Computed values

rutile (titanium dioxide) / HSEsol / calculated Eg (direct) 3.268 eV [expt.: smallest direct gap = 3.2 eV (rutile)]
CsLuS2O8 (C2/m), (100) plane strained biaxially by +1% / GGA-PBE / calculated Eg (direct) 5.565 eV
2H-silicon carbide (P6_3mc), hexagonal wurtzite as starting point / GFN1-xTB (tight binding) / calculated Eg (direct) 4.221 eV [expt.: SiC (3C, F-43m): smallest direct gap = 6.0 eV (298 K)]
BiSb3Se3Te3, 2D form / HSE06@PBE / calculated Eg (direct) 1.495 eV
Ga2TeSe, 2D form / GGA-PBE / calculated Eg (direct) 1.208 eV
strontium gallium tantalate (Sr2GaTaO6) (I4/m), +1% (001) biaxial strain, out-of-plane dimension fixed / HSE06@PBE / calculated Eg (direct) 5.865 eV
Al2B3N5 (R3m), under uniaxial strain of +3% in the [0001] direction, other dimensions fixed / GGA-PBEsol / calculated Eg (direct) 3.333 eV
Ta2O5 (C2/m), -1% biaxial strain in the (001) plane / HSE06@PBE / calculated Eg (direct) 3.895 eV [expt.: unstrained Ta2O5 (Amm2): band gap = 4.0 eV (powder, diffuse reflectance)]